Computed values

HSE06 gives a sheet of HfSe2 an ionization energy of 6.1 eV. r2SCAN predicts that B2 ScAl (ε_biax = -1.2% in the (001) plane) has a calculated band gap of 0.0 eV. r2SCAN predicts that MnP-type NiSi (Pnma, No. 62) has a density of states N(E) averaged over approximately E_F ± 0.2 eV of 0.243 states/eV per atom. PBE gives tetragonal Ca3Mg2 (P4/mbm, No. 127) a softest optical mode frequency at q = 0 (negative if unstable) of 72.19 cm-1. GFN1-xTB (tight binding) predicts that trigonal SnSi5C6 (P3m1, No. 156) (ε_biax = -3.6% in the (10-10) plane) has a hole effective mass (harmonic mean over directions) of 1.225 m_e, an elastic strain energy of 43.15 meV atom⁻¹ and an average of the two in-plane principal stresses (tension taken as positive) of -17.22 GPa. When unstrained GaPO4 (P3121) is measured, the volume is 12.60 Å³/atom (173 K, diffraction). PBEsol gives tetragonal GaPO4 (I-4, No. 82) (+2.4% strain applied along the [110] axis) an atomic volume of 15 Å^3/atom. PBE predicts that Li2BiNbS6 (R-3) (remark: doubtful: it includes the strain energy of another functional's geometry) has a heat of formation of -0.6 eV per atom. PBE+D3(BJ) predicts that orthorhombic Sn3ZnO4 (Pmm2, No. 25) (+3% biaxial strain in (001), no Poisson relaxation) has a calculated band gap of 1.0 eV. PBE+U gives Rb2TlFeF6 (Fm-3m) a unit cell dimension a of 9.232 Å. PBE predicts that NbC (P3m1) has a density of states N(E) averaged over approximately E_F ± 0.2 eV of 0.424 states/eV per atom. PBE predicts that tetragonal SrCaTiO4 (I4mm, No. 107) (-3% biaxial strain in (001), no Poisson relaxation) has a hole effective mass (harmonic mean over directions) of 1.449 m_e, an elastic strain energy of 26.21 meV atom⁻¹ and an average of the two in-plane principal stresses (tension taken as positive) of -11.29 GPa. rigid-ion Morse (force field) predicts that monoclinic MgZnO2 (Cm, No. 8) (ε_biax = -3% in the (001) plane) has an atomic volume of 12 Å^3/atom. PET-OMat-S (machine-learned potential) predicts that SnSi4Ge5 (I-4) (+0.8% uniaxial strain along [001]) has an elastic strain energy of 0.387 meV atom⁻¹ and an applied uniaxial stress (σ > 0 for tension) of 0.688 GPa. MACE-MPA-0 (machine-learned potential) predicts that a sheet of CdSiSeTe2 (-0.5% in-plane uniaxial strain perpendicular to the shortest lattice vector) has an elastic strain energy of -1.466 meV atom⁻¹ and a uniaxial membrane stress (negative in compression) of -0.390 N/m. PBE+D3(BJ) gives rhombohedral SbScSe2Te (R3m, No. 160) (in the SbGaSe2Te lattice) a hole effective mass (harmonic mean over directions) of 0.333 m_e. LAK predicts that orthorhombic La2LuAl3O9 (Cmmm, No. 65) has an average electron effective mass of 0.53 m_e.